Computed values

1. orthorhombic ordered CaS$_{0.25}$Se$_{0.75}$ (Cmmm, orthorhombic), biaxial ε$_∥$ = -2.4%, (001) plane: r2SCAN strain energy E$_s$ 10.89 meV per atom, half-trace of the in-plane stress tensor (compression negative) -2.977 GPa
2. Ca2Rh3Li (R-3m): HSE06 density of states within about 0.2 eV of the Fermi energy 0.261 states/eV per atom, spin polarisation near the Fermi level -10.78 %, G$_H$ 36.58 GPa, isotropic Young's modulus in the Voigt–Reuss–Hill (VRH) scheme 96.24 GPa, C11 183.5 GPa, C12 86.51 GPa
3. monoclinic Ni$_8$AgAu (P2/m, monoclinic): r2SCAN frequency of the lowest Γ-point optical mode (negative values denote imaginary frequencies) 48.35 cm-1
4. orthorhombic Ir$_6$Zn$_3$ZrAl$_2$ (Immm, orthorhombic), biaxial ε$_∥$ = -0.75%, (100) plane: OFR2 density of states within about 0.4 eV of the Fermi energy 0.236 states/eV per atom
5. orthorhombic La$_2$Ti$_4$Pd$_3$Rh (Amm2, orthorhombic): optB88-vdW computed VBM–CBM gap 0.00 eV
6. monoclinic ScGaAl$_2$N$_4$ (P2/m, monoclinic): AK13 (remark: doubtful) electron effective mass m* 0.34 m0
7. orthorhombic Ti$_3$WO$_8$ (Immm, orthorhombic): HSE06 density of states within about 0.4 eV of the Fermi energy 0.120 states/eV per atom, spin polarisation near the Fermi level 93.98 %, largest local spin magnetic moment μ$_{spin}$ 0.803 Bohr magnetons
8. hexagonal MgCo$_6$P$_4$ (P-6m2, hexagonal): r2SCAN V/N 11.1 Å³ per atom [measured: volume = 11.62 Å³/atom (diffraction)]
9. tetragonal Ag$_2$WTe$_4$ (I-42m, tetragonal): LDA V/N 28.7 Å³ per atom
10. Ca2Bi3 (C2/m): WC density of states within about 0.4 eV of the Fermi energy 0.419 states/eV per atom
11. orthorhombic FeGa$_2$ (Pmmm, orthorhombic): PET-OMat-S (machine-learned potential) heat of formation -0.19 eV per atom
12. rhombohedral ordered GaP$_{0.5}$Sb$_{0.5}$ (R3m, rhombohedral), at the lattice parameters of In$_2$PSb: r2SCAN (remark: without LO-TO splitting) maximum zone-center phonon frequency (no LO-TO splitting) 281 cm-1